Simulation summary

Task: estimate the r²SCAN result for Nb6GeC3 (P21/m).
Answer: bulk modulus 231 GPa

Task: estimate the r²SCAN result for TiMo4 (R-3m, no. 166).
Answer: density 9.19 g/cm³, energy above competing phases -13 meV/atom, cohesive energy 5.58 eV/atom and states at Fermi level 0.46 per eV per atom

Task: estimate the G0W0 with spin-orbit coupling result for Mg2SeS (P-4m2, no. 115).
Answer: calculated band gap 4.78 eV

Task: estimate the r²SCAN result for Sr2RhO4 (distrontium rhodate) (I4/mmm, no. 139).
Answer: density 5.94 g/cm³, energy above competing phases 12 meV/atom, cohesive energy 5.12 eV/atom and states at Fermi level 0.30 per eV per atom

Q: What does r2SCAN+rVV10 give for the Ag2CdSnSe2S2(100) surface (C2, no. 5) (remark: may be polar)?
A: The surface energy is 0.94 J/m2.

Q: What does HSE06 give for β-MgMoO4 (C2/m)?
A: The calculated band gap is 5.39 eV.
Experimentally, it has an optical gap of 4.97 eV (the energy at which the edge's Urbach tails converge, from 100 to 500 K, by optical absorption, on a single crystal).

Task: estimate the Boltzmann equation in r2SCAN+rVV10 result for Mg2CdZnSe4 (I-42m, no. 121) (temperature: 300).
Answer: mean lattice thermal conductivity at 300 K by the Boltzmann equation in r2SCAN 7.19 W/(m K), lattice thermal conductivity in its worst direction at 300 K by the Boltzmann equation in r2SCAN 6.29 W/(m K), ratio of the best direction's lattice thermal conductivity to the worst's at 300 K by the Boltzmann equation in r2SCAN 1.21 and mean width of the phonons, as a share of their frequency, in r2SCAN with dispersion forces at 300 K 0.9 %

Q: What does r2SCAN+rVV10 give for Zn4TeSe3 (I-42m, no. 121)?
A: The density is 5.47 g/cm³ and the cohesive energy is 2.91 eV/atom.

Task: estimate the HSE06 result for CuCdAlTe3 (Cm, no. 8).
Answer: lattice thermal conductivity in its best direction at 300 K by the Boltzmann equation in HSE06 5.81 W/(m K)

Q: What does r²SCAN give for SrRuO3 (Pnma)?
A: The volume is 12.1 Å³/atom.
Experimentally, it has a volume of 12.08 Å³/atom (diffraction).

Task: estimate the r²SCAN result for Ca3Ga2N4 (C2/c, no. 15).
Answer: bulk modulus 117 GPa

Q: What does HSE06 give for TlCa2IrO6 (C2/m, no. 12) (remark: without scattering by spins)?
A: The lattice thermal conductivity along a at 300 K by the Boltzmann equation in HSE06 is 1.77 W/(m K), the lattice thermal conductivity along b at 300 K by the Boltzmann equation in HSE06 is 9.35 W/(m K), the lattice thermal conductivity along c at 300 K by the Boltzmann equation in HSE06 is 2.63 W/(m K), the mean lattice thermal conductivity with one isotope of each element at 300 K by the Boltzmann equation in HSE06 is 4.60 W/(m K) and the lattice thermal conductivity in its best direction at 300 K by the Boltzmann equation in HSE06 is 9.35 W/(m K).

Task: estimate the DD-r2SCANH with spin-orbit coupling result for Sn4SiS6 (Cc).
Answer: excess of the least direct gap over the band gap by DD-r2SCANH 0.09 eV

Task: estimate the r²SCAN result for the (30-1) surface of Mg2Si2As3P (C2).
Answer: ionization energy 5.40 eV

Task: estimate the r2SCAN+rVV10 result for Hf2Pd (I4/mmm, no. 139).
Answer: volume 19.0 Å³/atom
As measured, Hf2Pd (I4/mmm) has a volume of 19.48 Å³/atom (diffraction).

Task: estimate the r²SCAN result for baddeleyite-type scandium oxide fluoride.
Answer: calculated least direct gap 5.17 eV

Task: estimate the HSE06 result for AgCd2AlS4 (I-42m).
Answer: complexity factor of the electrons in HSE06 1, electron mass in HSE06, in the lightest direction 0.22 mₑ, electron mass in HSE06, in the heaviest direction 0.22 mₑ, least vertical distance from the electrons' band to the next, near its edge, in HSE06 1.67 eV, assured complexity factor of the electrons in HSE06 1 and assured density-of-states mass of the electrons in HSE06 0.21 mₑ

Task: estimate the Boltzmann equation in r2SCAN result for AgScO2 (P63/mmc, no. 194).
Answer: share of the lattice thermal conductivity that is tunnelling between modes at 300 K by the Boltzmann equation in r2SCAN 0.77 %, ratio of the best direction's lattice thermal conductivity to the worst's at 300 K by the Boltzmann equation in r2SCAN 1.68, lattice thermal conductivity in its worst direction at 300 K by the Boltzmann equation in r2SCAN 20.81 W/(m K), mean width of the phonons, as a share of their frequency, at 300 K by the Boltzmann equation in r2SCAN 2.60 % and mean lattice thermal conductivity in r2SCAN at 300 K 25.5 W/(m K)

Task: estimate the r²SCAN result for gamma''-NbNi3 (I4/mmm, no. 139).
Answer: net moment 0.00 μB/atom

Task: estimate the r2SCAN+rVV10 result for Mg4Te3Se (Pmm2, no. 25).
Answer: volume 31.4 Å³/atom

Task: estimate the PET-OMAD, anharmonic (SCPH), on a structure that the potential relaxed and DFT didn't result for Cu4HfTe4 (I-42m, no. 121) (temperature: 300).
Answer: lowest static frequency in the superlattice at 300 K by SCPH in a learned potential 24 cm⁻¹, static frequency of the softest mode that doubles the cell at 300 K by SCPH in a learned potential 33 cm⁻¹, static frequency of the lowest optical mode at Γ, if it's polar, at 300 K by SCPH in a learned potential 54 cm⁻¹, anharmonicity σ, with zero-point motion, at 300 K by SCPH in a learned potential 0.27, vibrational free energy at 300 K by SCPH in a learned potential -47.6 meV per atom and temperature from which it is stable by SCPH in a learned potential 0.0 K

Q: What does HSE06+D3 give for Li3Sb (trilithium antimonide) (P63/mmc, no. 194)?
A: The energy of formation is -0.77 eV/atom.

Task: estimate the LDA result for K3In4Bi4 (I4/mmm, no. 139).
Answer: volume 34.6 Å³/atom

Q: What does r2SCAN, with independent particles give for GdCo2Ge2 (I4/mmm, no. 139)?
A: The film's extinction coefficient k at 365 nm is 2.21 and the film's refractive index n at 365 nm is 2.49.